Calculated properties

Compound, Space group, Case, Method, Remark, Result, lab value
Br₃CdClK₂, Cm, -, DFT-PBEsol, -, static dielectric constant 8.2, -
At₃CsRb₂, P3̄m1, -, AM05, -, formation energy -1.50 eV/atom, -
Ir₅Ni, P4/mmm, (110) in-plane biaxial strain of +1%, PBEsol+DMFT, -, largest lasting moment of a d shell in the paramagnet 0.147 μB; largest instantaneous moment of a d shell 1.068 μB; mass enhancement of the quasiparticles 1.122, -
GeN₂Sn, P6₃/mmc, -, DFT-r2SCAN, -, density 6.727 g/cm³; mean distance to the nearest neighbour 1.962 Å; lattice constant a 3.228 Å; lattice constant c 12.00 Å; mean distance from the Sn site to its 6 nearest neighbours 2.168 Å, -
Au₈NbW, Cmmm, -, DFT-HSE06, -, volume 17.2 Å³/atom, -
Ga₂IrRu, P4/mmm, -, PBEsol+DMFT, -, largest lasting moment of a d shell in the paramagnet 0.034 μB; largest instantaneous moment of a d shell 1.421 μB; mass enhancement of the quasiparticles 1.081, -
Mo2N, Pmmn, -, MS-B86bl, -, formation energy -0.18 eV/atom, "Mo2N (I41/amd): formation enthalpy = -69.61 kJ/mol (powder, 298 K, combustion calorimetry)"
Al₂MoPt, P4/mmm, (001) in-plane biaxial strain of -3%, DFT-PBEsol, -, volume 14.3 Å³/atom, -
Li₄S₄SeTe, C2/m, -, DFT-PBEsol, -, bulk modulus 42 GPa, -
O₇Sr₂Ta₂, Cmcm, -, DFT-r2SCAN, -, lattice constant a 3.958 Å; lattice constant b 27.32 Å; lattice constant c 5.702 Å; density 6.995 g/cm³; mean distance to the nearest neighbour 2.042 Å; shortest distance from O to its first shell of neighbours 1.861 Å, "a = 3.938, b = 27.199, c = 5.693 Å (on the paper's own axes)"
Li2AgAs, P63/mmc, -, DFT-PBEsol, without LO-TO splitting, highest zone-center phonon frequency 424 cm-1, -
As₂NaRbZn₂, P4mm, -, PET-OMAD-S (machine-learned potential), -, volume 23.9 Å³/atom, -